With r2SCAN meta-GGA, we obtain for In2Nb3Rh4Ta in No. 38 a density of states within about 0.4 eV of the Fermi energy of 0.770 states/eV per atom, an ω_max(Γ) of the simulation cell of 249.8 cm^-1 and a mixing energy relative to Ta2Rh2In and Nb2Rh2In in the I4/mmm structure of 1.507 meV/atom.

With DFT (PBEsol), we obtain for Al4PtRu3 in No. 47 (fixed Ru3NiAl4 cell) a calculated E_g of 0.0 eV.

Calculations on MnP-type ZrTe in Pnma with PBEsol+SOC yield a density of states within about 0.4 eV of the Fermi energy of 0.481 states/eV per atom.

With PET-OMat-S (machine-learned potential), we obtain for Hg4SiGe3Te4 in P3m1 (remark: without LO-TO splitting) a highest Γ-point phonon frequency of 230 cm^-1.

Calculations on O5Ta2 in No. 65 (biaxially strained by +0.8% in the (010) plane) with DFT (PBEsol) yield a V/N of 14 Å³ per atom. Experiment gives unstrained O5Ta2 (Pmmm) a volume of 12.73 Å³/atom (diffraction).

With r2SCAN+D4, we obtain for K2Se in Pnma a lowest optical-branch frequency at the BZ center (negative for an imaginary mode) of 35.72 cm^-1, an orientationally averaged electronic relative permittivity ε_r,∞ of 3.413 and a directionally averaged long-wavelength refractive index of 1.847.

Calculations on Ge2HgNiY in No. 119 (fixed YNiHgSi2 cell) with SevenNet-l3i5 (machine-learned potential) yield a lowest optical-branch frequency at the BZ center (negative for an imaginary mode) of -40.51 cm^-1.

Calculations on La3MnSb in No. 99 with r2SCAN meta-GGA yield a mass density of 6.894 g/cm3, an a-axis length of 5.234 Å, a cell parameter along the c axis of 5.218 Å and a mean bond length between the Mn site and its 6 nearest neighbours of 2.627 Å.